Within GGA-PBE, Rb2PtC2 [P-3m1] is found to have a mean atomic volume of 27.2 Å3/atom. Experiment gives it a volume of 26.08 Å³/atom (diffraction).

Within GFN1-xTB (tight binding), Al2PAs [R3m] is found to have a lowest optical phonon frequency at Γ (imaginary shown as negative) of 42.96 cm^-1.

GaAs was studied in revPBE+SOC, where its calculated direct gap E_g,dir equals 0.446 eV. Experiment gives GaAs (F-43m) a band gap of 1.4 eV (300 K).

Within GGA-PBEsol, MgZnTe2 [P3m1] ((11-20) biaxial strain, ε_∥ = +4.5%, ε_⊥ = 0) is found to have an E(ε) − E(0) of 34.01 meV per atom and a mean in-plane stress σ_∥ (positive = tensile) of 3.646 GPa.

HfZrSe4 [Cmmm] was studied in GGA-PBEsol, where its mean atomic volume equals 25.6 Å3/atom.

Within GGA-PBE, PtCdC2 [P4/nmm] (remark: doubtful) is found to have a shortest Cd–neighbor distance in the first coordination shell of 2.198 Å and a d_max from Cd to its first coordination shell of 2.198 Å.

Within AM05, WS2 [P21/c] (-3% [001] uniaxial strain, lateral dimensions fixed) is found to have an average DOS within approximately ±0.4 eV of the Fermi level of 0.228 states/eV per atom, an E(ε) − E(0) of 10.08 meV per atom and an applied uniaxial stress (σ > 0 for tension) of -7.112 GPa.

Within GGA-PBEsol, SrTiRu6Si4 [P6/mmm] is found to have an average DOS within approximately ±0.4 eV of the Fermi level of 0.925 states/eV per atom.

Cr2Te3 [R-3] was studied in DFT-LDA (remark: doubtful), where its average DOS within approximately ±0.2 eV of the Fermi level equals 0.449 states/eV per atom and its spin polarisation of the electronic states near the Fermi level equals 19.79 %.

Within GGA-PBEsol, GaAlAsSb [R3m] (+6.75% shear strain between [0001] and [1-100]) (remark: without LO-TO splitting) is found to have a highest-frequency Γ mode without LO–TO splitting of 350 cm^-1.

LiAuSe [P63/mmc] (with the lattice vectors of LiAuTe) was studied in BLYP (remark: doubtful: it relaxed to a cell whose proportions differ from the given one's by over 8%; without LO-TO splitting), where its highest-frequency Γ mode without LO–TO splitting equals 67 cm^-1.

GaAlN2 [R3m] (+6.75% shear strain between [11-20] and [1-100]) was studied in GGA-PBEsol, where its lowest optical phonon frequency at Γ (imaginary shown as negative) equals 172.3 cm^-1.

Within PBE+U, NaTl2MnF6 [I4/mmm] is found to have a total magnetic moment per atom of 0.00 μB per atom.

Within LAK, cubic perovskite RbMnF3 [Pm-3m] is found to have a maximum spin magnetic moment on a single atom of 4.582 μB.

Ag2O3 [Fdd2] (uniaxial strain ∥ [001]: -1.5%) was studied in PET-MAD-S 1.6 (machine-learned potential), where its mean atomic volume equals 12.3 Å3/atom. Experimentally, unstrained Ag2O3 (Fdd2) has a volume of 12.36 Å³/atom (diffraction).

In2Al2AsSb3 [Imm2] (P = 0.5 GPa) was studied in r²SCAN, where its average DOS within approximately ±0.2 eV of the Fermi level equals 0.442 states/eV per atom.

Within LAK, Ca2TiSiO6 [P4/mmm] (remark: doubtful) is found to have an effective mass of electrons of 0.63 m0.

Mg3Zn2S3Se2 [R3m] was studied in SevenNet-l3i5 (machine-learned potential), where its bulk modulus B equals 55 GPa.

ScCu2InO4 [C2/m] was studied in PBE+D2, where its effective mass of electrons equals 0.52 m0.

Within GGA-PBE, CoZn2O3 [Cmc21] (ferromagnetic (001) sheets with alternating magnetization) is found to have a mean atomic volume of 12.2 Å3/atom.

BaAgAs [P63/mmc] ((10-10) in-plane biaxial strain of -1.5%) was studied in GGA-PBEsol, where its E(ε) − E(0) equals 4.040 meV per atom and its mean in-plane stress σ_∥ (positive = tensile) equals -1.629 GPa.

SnGeSi2O8 [Pm] was studied in TPSS, where its calculated E_g equals 2.50 eV.

Zn2SnSiN4 [Pc] was studied in GGA-PBEsol, where its calculated E_g equals 1.16 eV.

Ag3Cu2PdSn2 [R3m] was studied in WC, where its average DOS within approximately ±0.2 eV of the Fermi level equals 0.295 states/eV per atom.